With DFT-PBEsol, we obtain for Ga2Al3N3P2 (space group R3m) (under 7.5 GPa pressure) an atomic volume of 13.4 Å3/atom. With PBEsol+SOC, we obtain for Cs3TaTe2Po2 (space group Fmm2) (remark: doubtful: it includes the strain energy of another functional's geometry) a heat of formation of -0.60 eV per atom. With vdW-DF-C09, we obtain for IrAsO4 (space group I4_1md) (remark: doubtful: it includes the strain energy of another functional's geometry) a heat of formation of -0.99 eV per atom. With DFT (r2SCAN), we obtain for ordered LaP0.5Sb0.5 (space group P4/mmm) (at the lattice parameters of La2AsSb) a lowest optical-branch frequency at the BZ center (negative for an imaginary mode) of 56.79 1/cm. With hybrid DFT (HSE06), we obtain for In2Al5As4P3 (space group R3m) a calculated minimum direct band gap of 1.948 eV. With DFT-PBEsol, we obtain for Ti3TaZn2 (space group P-3m1) a ρ0λ within the basal plane of 12.62 10⁻¹⁶ Ω m², a ρ × λ parallel to the c axis of 9.878 10⁻¹⁶ Ω m², a Poisson's ratio νH in the Hill approximation of 0.318, a longitudinal sound velocity vl (polycrystalline) of 5.131 km s⁻¹, a transverse wave speed cT in a polycrystalline solid of 2.652 km s⁻¹ and a Debye temperature from elastic constants of 353.7 K. Calculations on CsNaS (space group P6_3/mmc) with hybrid DFT (HSE06) yield a calculated energy band gap of 3.14 eV. Calculations on MoAu8 (space group I4/mmm) with DFT (r2SCAN) yield a lowest optical-branch frequency at the BZ center (negative for an imaginary mode) of 61.10 1/cm. With MACE-MPA-0 (machine-learned potential), we obtain for ordered Ba0.5Ca0.5S2 (space group P2/c) a bulk modulus B of 38 GPa. Calculations on Ga7AlS8 (space group P3m1) with DFT (LDA) yield an electron band mass of 0.60 m0. With PET-OMAD-S+D3(BJ) (machine-learned potential), we obtain for In2Ga2STe3 (space group P3m1) (+3% biaxial strain in the (0001) plane) (remark: without LO-TO splitting) a highest Γ-point phonon frequency of 276 1/cm. With DFT (LDA), we obtain for TiAgAl2 (space group P-6m2) an elastic stiffness constant C13 of 79.54 GPa, an elastic stiffness constant C33 of 246.6 GPa, an elastic stiffness constant C44 of 73.45 GPa, a Poisson's ratio νH in the Hill approximation of 0.273, a longitudinal sound velocity vl (polycrystalline) of 6.165 km s⁻¹ and a transverse wave speed cT in a polycrystalline solid of 3.446 km s⁻¹. With PBE0, we obtain for In3PAs2 (space group I-4m2) a calculated minimum direct band gap of 1.229 eV. Experiment gives In3PAs2 (alloy, F-43m) a band gap of 0.7 eV (0 K, transmission edge and photoluminescence). Calculations on Ca3MgCu2 (space group P4/mmm) with DFT (r2SCAN) yield a mean density of states in a window of roughly ±0.4 eV centred on EF of 0.698 states/eV per atom and an ω_max(Γ) of the simulation cell of 210.3 1/cm. Calculations on Si3Ge2Sn (space group I-4m2) with vdW-DF3-opt2 yield a lowest optical-branch frequency at the BZ center (negative for an imaginary mode) of 50.44 1/cm. With GW (G₀W₀@r2SCAN), we obtain for CdHg3ZnS5 (space group R3m) (at 0.5 GPa) a calculated energy band gap of 0.74 eV. Calculations on Mn2RuAl3 (space group P4/mmm) with MACE-MPA-0 (machine-learned potential) yield an atomic volume of 13.5 Å3/atom. Calculations on HfZrTiSe6 (space group Cm) with r2SCAN+D3(BJ) yield an average distance d_avg from Se to the 3 nearest atoms of 2.637 Å. With r2SCAN+rVV10, we obtain for SnTiS2Se2 (space group P3m1) (under 2 GPa pressure) a lowest optical-branch frequency at the BZ center (negative for an imaginary mode) of 20.95 1/cm. With DFT-PBEsol, we obtain for Sr3BN3 (space group P4/mmm) a bulk modulus B of 73 GPa. With DFT (LDA), we obtain for Na3AuO (space group Pm-3m) an electron band mass of 0.23 m0. With DFT (LDA), we obtain for BaSrPdGa (space group R3m) (under 2 GPa pressure) a mean density of states in a window of roughly ±0.2 eV centred on EF of 0.953 states/eV per atom and a Fermi velocity averaged over the Fermi surface of 3.190 10⁵ m/s. With DFT (r2SCAN), we obtain for Pb3SnS4 (space group R-3m) (+2.4% (0001) biaxial strain, out-of-plane dimension fixed) an avg. NN distance rNN of 3.007 Å, a minimum distance from S to its nearest neighbors of 2.974 Å and a maximum first-shell S–neighbour separation r_max of 3.032 Å. Calculations on V4N3 (space group I4/mmm) with r2SCAN+SOC yield an atomic volume of 9.4 Å3/atom.